Calculated properties

Crystal  Symmetry  Theory  Energy of formation [eV per atom]  measured
orthorhombic CuHf2Ge4  Cmcm, no. 63  DFT (LDA)  -0.53  -
cubic Al3ZnSc4  Im-3m, no. 229  DFT (r2SCAN)  -0.46  -
orthorhombic ScCuSrS3  Cmcm, no. 63  hybrid DFT (HSE06)  -1.81  -
orthorhombic Ti3AsN  Cmcm, no. 63  DFT (r2SCAN)  -1.40  -
Hf3SiO8  C2  DFT (r2SCAN)  -3.57  -
triclinic MnMgF5  P-1, no. 2  r2SCAN+U  -3.20  -
rhombohedral ordered Hf0.5Ti0.5N  R-3m, no. 166  DFT (r2SCAN)  -1.89  -
tetragonal TaHf4ScGe4  P4/m, no. 83  DFT (r2SCAN)  -0.72  -
rhombohedral Bi2SeS2  R-3m, no. 166  r2SCAN+rVV10  -0.41  -
orthorhombic Ag2RbAsS4  I222, no. 23  r2SCAN+rVV10  -0.46  -
tetragonal MgAg2GeSe4  I-4, no. 82  hybrid DFT (HSE06)  -0.58  -
tetragonal WLi4O5  I4, no. 79  DFT (r2SCAN)  -2.36  -
tetragonal AlPd6V  P4/mmm, no. 123  DFT (r2SCAN)  -0.47  -
Sr3Fe2MoO9  P21/c  r2SCAN+U  -2.52  -
hexagonal Al3RuSc2  P6_3/mmc, no. 194  r2SCAN+rVV10  -0.69  -
BaHo2O4  Pnma  DFT (r2SCAN)  -3.64  -
monoclinic In7Pt4La3  C2/m, no. 12  DFT (r2SCAN)  -0.89  -
orthorhombic ZrAsS  Immm, no. 71  r2SCAN+rVV10  -1.45  -
cubic Be2Au  Fd-3m, no. 227  DFT (r2SCAN)  -0.12  -
rhombohedral BiLa3S6  R-3, no. 148  r2SCAN+rVV10  -1.95  -
hexagonal Ir2Mg  P6_3/mmc, no. 194  DFT (r2SCAN)  -0.32  -
monoclinic Bi2Sr2O2S3  C2/m, no. 12  hybrid DFT (HSE06)  -1.58  -
monoclinic Tl2Te3  C2/c, no. 15  vdW-DF-cx  -0.17  formation enthalpy = -90.2 kJ/mol, or -0.187 eV per atom (at 298 K, by electromotive force measurements)
Sc3C  R-3m  DFT (r2SCAN)  -0.36  -